Ti2Mo6CN3 (C2), neutral Mo vacancy (next to 3 N), 36-atom cell, from the pure elements / PET-OMat-S (machine-learned potential) / formation energy 1.5 eV
Au<sub>2</sub>Cu<sub>2</sub>Sn<sub>3</sub>Bi (#156) / PET-MAD-S 1.6 (machine-learned potential) (remark: without LO-TO splitting) / highest zone-center phonon 203 cm⁻¹
PdAu2In (P4/mmm), Pt substituting for Au, 1 in 16 / r2SCAN / density of states within about 0.4 eV of the Fermi level 0.382 states/eV per atom
SrSn2Se3 (P-3m1), (10-10) surface, 11.1 Å film / HSE06 / theoretical smallest direct gap 1.020 eV
ZrMoSe<sub>4</sub> (#8), isolated sheet, 2-layer-thick film / LDA (remark: doubtful) / electron affinity 5.7 eV
RuRh4 (R-3m), (10-11) surface, 9.2 Å film / r2SCAN+SOC / theoretical band gap 0.0 eV
Zn3S2Te (Imm2) / HSE06 / theoretical widest gap near the Fermi level 2.092 eV / theoretical gap between filled and empty levels 2.092 eV
Li<sub>2</sub>BaMg<sub>2</sub>Si<sub>2</sub> (#166) / SevenNet-0 (machine-learned potential) / formation energy -0.3 eV per atom
Ag<sub>3</sub>AuCd<sub>2</sub>O<sub>8</sub> (#2) / MACE-MPA-0 (machine-learned potential) / transverse speed of sound in a polycrystal 2.118 km/s / elastic Debye temperature 300.0 K
Hf4Ti2SiGe3 (Amm2) / r2SCAN / formation energy -0.8 eV per atom
Pt<sub>4</sub>Cu<sub>3</sub> (#146), neutral vacancy on the platinum sublattice (site 1 of 2), 28 atoms/cell / r2SCAN / mean outward shift of the defect site's first shell of neighbours -0.044 Å / largest shift of a host atom 0.056 Å
Zn3HgSSeTe2 (Fmm2) / PBEsol / volume 26 Å³ per atom
Ti<sub>6</sub>Pb<sub>2</sub>O (#164), (10-10)-oriented surface, 20.6 Å thick layer / r2SCAN+rVV10 / work function 4.1 eV
MgScHf (#129) / BEEF-vdW (remark: doubtful: it includes the strain energy of another functional's geometry) / formation energy 0.0 eV per atom
HfZrPd<sub>2</sub>Ge<sub>2</sub> (#31) / GAM / shear modulus (Hill average) 93.23 GPa / Young's modulus (Hill average) 231.2 GPa / highest zone-centre vibration of the computed cell 273.1 cm⁻¹ / Poisson's ratio (Hill average) 0.240 / longitudinal speed of sound in a polycrystal 5.181 km/s / transverse speed of sound in a polycrystal 3.031 km/s
Sn<sub>4</sub>SbAs<sub>2</sub> (#121), (101)-oriented surface, 5.2 Å thick layer / HSE06 / density of states within about 0.2 eV of the Fermi level 0.387 states/eV per atom
SrIrO4 (C2/c), (001) surface, 5.1 Å film / MGGAC / density of states within about 0.2 eV of the Fermi level 0.786 states/eV per atom
MgCd<sub>2</sub>SSe<sub>2</sub> (#156), (11-20)-oriented surface, 9.7 Å thick layer / HSE06 (remark: doubtful: it includes the strain energy of another functional's geometry) / surface energy 0.7 J/m²
AgCd2InSe4 (I-42m), Ga substituting for In, 1 in 4 / revPBE0 / theoretical widest gap near the Fermi level 1.922 eV / theoretical gap between filled and empty levels 1.922 eV
Te2As2Se (R-3m), sheet, 3 layers / PBEsol+D3(BJ) / cleavage energy 0.8 J/m²
Ta<sub>4</sub>InC<sub>2</sub>As (#187), neutral vacancy on the arsenic sublattice, 32 atoms/cell / r2SCAN / mean outward shift of the defect site's first shell of neighbours -0.015 Å / largest shift of a host atom 0.065 Å
hexagonal lithium peroxide, substitutional lead impurity at the lithium site (site 1 of 2), substituted fraction x = 1/36 / HSE06 / theoretical widest gap near the Fermi level 2.553 eV / net spin moment of the cell 1 μB / largest spin moment on one atom 0.085 μB; vs measured: undoped LiO (P63/mmc): optical gap 3.0 eV (powder, 295 K, UV/Vis diffuse reflectance)
HfV<sub>2</sub>B<sub>6</sub> (#162), substitutional aluminum impurity at the boron site, substituted fraction x = 1/18 / MACE-MPA-0 (machine-learned potential) / substitution energy 3.7 eV
Pt<sub>2</sub>Ni<sub>3</sub> (#6) / MS1 (remark: doubtful: it includes the strain energy of another functional's geometry) / formation energy -0.2 eV per atom